{"formula": "CuInSe2", "sg": "P-4m2", "experimental value": "CuInSe2 (I-42d): volume = 24.24 Å³/atom (diffraction)", "xc": "PET-MAD-S 1.6 (machine-learned potential)", "volume [Å³ per atom]": 24.6}
{"formula": "SnO", "sg": "Pmn21", "xc": "TASK", "mean electron mass [electron masses]": 0.37}
{"formula": "FeCoRuGe", "sg": "F-43m", "case": "1 + 1 superlattice", "experimental value": "FeCoRuGe (F-43m): saturation moment per atom = 1.25 μB (5 K, isothermal magnetisation)", "xc": "HISS", "net moment [μB per atom]": 1.25}
{"formula": "AsCa2PPb2", "sg": "P4mm", "xc": "GGA-PBEsol", "volume [Å³ per atom]": 27.3}
{"formula": "FeRuPt", "sg": "I4mm", "xc": "PET-OMat-S (machine-learned potential)", "remark": "not the ground state", "bulk modulus [GPa]": 213}
{"formula": "Cu4Ge2SSe4Te", "sg": "Cm", "case": "1/1 SL", "xc": "GGA-PBEsol", "onset of strong absorption (10 per μm) [eV]": 0.888, "reflectance at 589 nm [%]": 35.55, "refractive index at 589 nm": 3.232, "extinction coefficient at 589 nm": 1.466, "refractive index at 193 nm": 2.088, "extinction coefficient at 193 nm": 1.970}
{"formula": "BrGeI", "sg": "P3m1", "case": "1/1 SL", "xc": "r2SCAN50", "calculated band gap [eV]": 4.97}
{"formula": "LuScSe2", "sg": "P-6m2", "case": "2/2 SL", "xc": "PET-MAD-S 1.6 (machine-learned potential)", "energy of formation [eV per atom]": -1.82}
{"formula": "Br2MoP2W", "sg": "P3m1", "xc": "r2SCAN+D3(BJ)", "volume [Å³ per atom]": 19.1}
{"formula": "MoN2TiV2", "sg": "Imm2", "xc": "RPA@r2SCAN", "energy of formation [eV per atom]": -0.81}
{"formula": "MgCdScN", "sg": "P2/c", "case": "2 + 2 superlattice", "xc": "GGA-PBEsol", "energy of formation [eV per atom]": -0.01}
{"formula": "orthorhombic lanthanum tantalate", "xc": "SCAN+rVV10", "remark": "doubtful: it includes the strain energy of another functional's geometry", "energy of formation [eV per atom]": -3.60}
{"formula": "AgGaPd2", "sg": "P4/mmm", "xc": "r2SCAN+D3(BJ)-ATM", "volume [Å³ per atom]": 15.0}
{"formula": "CoGaMnTi", "sg": "F-43m", "xc": "MACE-MPA-0 (machine-learned potential)", "volume [Å³ per atom]": 12.7}
{"formula": "rutile-type ruthenium dioxide", "experimental value": "volume = 10.45 Å³/atom (diffraction)", "xc": "SCAN", "volume [Å³ per atom]": 10.4}
{"formula": "GeRu2SiZr", "sg": "Pmmn", "case": "2/2 SL", "xc": "GGA-PBEsol", "shear modulus (Hill average) [GPa]": 67.77, "Young's modulus (Hill average) [GPa]": 181.6, "Poisson's ratio (Hill average)": 0.340, "longitudinal speed of sound in a polycrystal [km/s]": 5.812, "transverse speed of sound in a polycrystal [km/s]": 2.865, "elastic Debye temperature [K]": 381.2}
{"formula": "Rb2MnCl4 (rubidium tetrachloromanganate(II))", "sg": "I4/mmm", "xc": "GGA-PBEsol", "remark": "not the ground state", "net moment [μB per atom]": 0.71}
{"formula": "Hf2ZrTiC2Si2", "sg": "Pm", "case": "1 + 1 superlattice", "xc": "mBEEF", "calculated band gap [eV]": 0.00}
{"formula": "N2NbTa", "sg": "Pmma", "case": "1/1 SL", "xc": "r2SCAN+rVV10", "density of states within about 0.4 eV of the Fermi level [states/eV per atom]": 0.175}
{"formula": "Co4Ir2MoW", "sg": "Cm", "case": "2/2 SL", "xc": "r²SCAN", "density [g/cm³]": 14.70, "mean distance to the nearest neighbour [Å]": 2.568, "lattice constant a [Å]": 9.094, "lattice constant b [Å]": 5.299, "lattice constant c [Å]": 8.439, "β of the conventional cell [°]": 90.00}
{"formula": "Co3MoNi4", "sg": "I4/mmm", "xc": "r²SCAN", "volume [Å³ per atom]": 11.2}
{"formula": "As4CrMo", "sg": "P-6m2", "case": "1/1 SL", "xc": "AM05", "reflectance at 589 nm [%]": 47.90, "refractive index at 589 nm": 4.630, "extinction coefficient at 589 nm": 1.963, "refractive index at 193 nm": 1.367, "extinction coefficient at 193 nm": 2.487}
{"formula": "MgCo2Zn3Sn2", "sg": "P3m1", "xc": "GGA-PBEsol", "energy of formation [eV per atom]": -0.07}
{"formula": "Ba4GeP", "sg": "P4/mmm", "xc": "WC", "remark": "doubtful: it includes the strain energy of another functional's geometry", "energy of formation [eV per atom]": -0.66}
{"formula": "GeO6SiSr2", "sg": "Pmma", "case": "2/2 SL", "xc": "GGA-PBEsol", "onset of strong absorption (10 per μm) [eV]": 5.618, "reflectance at 589 nm [%]": 14.28, "refractive index at 589 nm": 2.206, "extinction coefficient at 589 nm": 0.125, "refractive index at 193 nm": 2.444, "extinction coefficient at 193 nm": 0.259}
{"formula": "3R-tungsten diselenide", "experimental value": "WSe2 (P63/mmc): volume = 20.26 Å³/atom (diffraction)", "xc": "rVV10", "volume [Å³ per atom]": 21.4}
{"formula": "TaNbFe4Pt2", "sg": "P4/mmm", "case": "1 + 1 superlattice", "xc": "PBEsol+DMFT", "calculated band gap [eV]": 0.00}
{"formula": "CrMnReTa4W", "sg": "Pmm2", "case": "1/1 SL", "xc": "GGA-PBEsol", "density of states within about 0.4 eV of the Fermi level [states/eV per atom]": 0.588, "highest zone-centre vibration of the computed cell [cm⁻¹]": 273.9}
{"formula": "Ca6GeO2Si", "sg": "P4/mmm", "case": "1/1 SL", "xc": "AM05", "volume [Å³ per atom]": 20.5}
{"formula": "Pt3Ta2Zn3", "sg": "Pmm2", "case": "1/1 SL", "xc": "HSE", "calculated band gap [eV]": 0.00}
{"formula": "AgCu2Pt", "sg": "P2/m", "case": "1/1 SL", "xc": "r²SCAN", "energy of formation [eV per atom]": -0.01}
{"formula": "CsAuTe", "sg": "Cmcm", "xc": "mTASK", "mean electron mass [electron masses]": 0.54}